{"compound": "Co5Ni", "space_group": "P-62m", "method": "r2SCAN meta-GGA", "magnetic moment [μB per atom]": 1.58}
{"compound": "Ca2In", "space_group": "Pnma", "system": "(210) surface", "method": "r2SCAN meta-GGA", "surface energy [J/m²]": 0.66}
{"compound": "hillite Ca2Zn(PO4)2·2H2O", "method": "HSE06 hybrid DFT", "calculated least direct gap [eV]": 7.28}
{"compound": "Mg5Te4Se", "space_group": "I4/mmm", "method": "HSE06 hybrid DFT", "calculated least direct gap [eV]": 1.47}
{"compound": "triclinic diphosphorus tetrabromide(010) surface", "space_group": "#2", "method": "r2SCAN+D4", "ionization energy [eV]": 5.87}
{"compound": "orthorhombic ZrNbP", "space_group": "#62", "method": "r2SCAN meta-GGA", "density [g/cm³]": 6.96, "energy above competing phases [meV/atom]": -85, "cohesive energy [eV/atom]": 6.36, "states at Fermi level [per eV per atom]": 0.45}
{"compound": "cubic trisilver phosphate", "method": "r2SCAN meta-GGA", "magnetic moment [μB per atom]": 0.00}
{"compound": "tetragonal LiHg2GaS4", "space_group": "#121", "method": "r2SCAN+rVV10", "formation energy [eV per atom]": -0.69}
{"compound": "monoclinic calcium monoaluminate", "space_group": "#11", "method": "derived from AFQMC on cohesion (with the RPA's size correction)", "correlation contribution to the cohesive energy [eV per atom]": 1.84}
{"compound": "tetragonal Ga2BiSb", "space_group": "#122", "method": "rev-vdW-DF2", "magnetic moment [μB per atom]": 0.00}
{"compound": "tetragonal cupric chromite", "space_group": "#141", "method": "HSE06 hybrid DFT", "volume [Å³ per atom]": 10.2, "experimental value": "volume 10.13 Å³/atom (295 K, diffraction)"}
{"compound": "orthorhombic PrNiHg", "space_group": "#63", "method": "r2SCAN meta-GGA", "volume [Å³ per atom]": 22.1}
{"compound": "tetragonal CoGa2", "space_group": "#123", "method": "the RPA on formation and cohesion (on r2SCAN's orbitals)", "cohesive energy by the RPA [eV per atom]": 3.48}
{"compound": "rhombohedral ScTaC2", "space_group": "#166", "method": "PBEsol+DMFT at 600 K with a fixed double counting, paramagnetic", "paramagnet's gap by DMFT [eV]": 0.0, "mass enhancement by DMFT": 1.01, "electronic heat capacity coefficient γ by DMFT, per formula unit [mJ/(mol K²)]": 1.3, "largest instantaneous local moment along one axis by DMFT [μB]": 1.59, "paramagnet's largest lasting local moment along one axis by DMFT [μB]": 0.00}
{"compound": "cubic potassium hafnium fluoride", "space_group": "#225", "method": "HSE06 hybrid DFT", "calculated band gap [eV]": 9.32}
{"compound": "cubic AcAlO3", "space_group": "#221", "method": "r2SCAN meta-GGA", "magnetic moment [μB per atom]": 0.00}
{"compound": "hexagonal Mn5Si3", "method": "PBEsol+DMFT at 600 K with a fixed double counting, paramagnetic", "paramagnet's gap by DMFT [eV]": 0.0, "largest instantaneous local moment along one axis by DMFT [μB]": 3.04, "lasting local moment by DMFT [μB]": 2.63, "experimental value": "band gap 0 eV (metallic, no gap)"}
{"compound": "Ti5Si2C3 MAX phase(10-11) surface", "method": "r2SCAN meta-GGA", "surface energy [J/m²]": 2.33}
{"compound": "GaAlSb2", "space_group": "P-4m2", "method": "r2SCAN meta-GGA", "formation energy [eV per atom]": -0.25}
{"compound": "cubic Pr3Au3Bi4", "space_group": "#220", "method": "HSE06 hybrid DFT", "remark": "4f levels left out", "calculated least direct gap [eV]": 0.76}
{"compound": "RbSrBO3", "space_group": "P213", "method": "r2SCAN meta-GGA", "density [g/cm³]": 3.36, "energy above competing phases [meV/atom]": 35, "cohesive energy [eV/atom]": 5.55}
{"compound": "monoclinic zirconium nitride fluoride", "space_group": "#14", "method": "r2SCAN meta-GGA", "volume [Å³ per atom]": 12.7}
{"compound": "CdMn7O12", "space_group": "Im-3", "method": "r2SCAN meta-GGA", "volume [Å³ per atom]": 9.9}
{"compound": "Ti6ZnSn", "space_group": "Pm-3", "method": "r2SCAN+DMFT at 600 K with a fixed double counting, paramagnetic", "paramagnet's gap by DMFT [eV]": 0.0, "mass enhancement by DMFT": 1.25, "electronic heat capacity coefficient γ by DMFT, per formula unit [mJ/(mol K²)]": 23.9, "instantaneous local moment by DMFT [μB]": 1.655, "lasting local moment by DMFT [μB]": 0.19}
{"compound": "cubic ordered InSb0.75P0.25", "space_group": "#215", "method": "r2SCAN+rVV10", "volume [Å³ per atom]": 32.2}
{"compound": "orthorhombic strontium metaniobate", "space_group": "#60", "method": "HSE06 hybrid DFT", "Young's modulus in HSE06 [GPa]": 134, "shear modulus [GPa]": 52.6, "bulk modulus in HSE06 [GPa]": 100}
{"compound": "orthorhombic (ClOF2)(AsF6)", "space_group": "#33", "method": "diffusion Monte Carlo on cohesion (with LDA's fixed nodes, against r2SCAN+rVV10)", "correction by diffusion Monte Carlo to the cohesive energy [eV per atom]": -0.13}
{"compound": "monoclinic RbNaCdO2", "space_group": "#15", "method": "r2SCAN meta-GGA", "volume [Å³ per atom]": 18.0}
{"compound": "tetragonal AcBiSe(112) surface", "space_group": "#139", "method": "r2SCAN+rVV10", "surface energy [J/m²]": 0.72}
{"compound": "orthorhombic ScInTe3", "space_group": "#36", "method": "AMSET (on r2SCAN's bands)", "mobility of electrons in the cell [cm²/(V s)]": 63.9, "mobility of holes in the cell [cm²/(V s)]": 108.4}
{"compound": "tetragonal Ba2Nb5O9", "space_group": "#123", "method": "r2SCAN meta-GGA", "calculated band gap [eV]": 0.00}
{"compound": "InTeS", "space_group": "P21/c", "method": "HSE06 hybrid DFT", "calculated band gap [eV]": 1.45}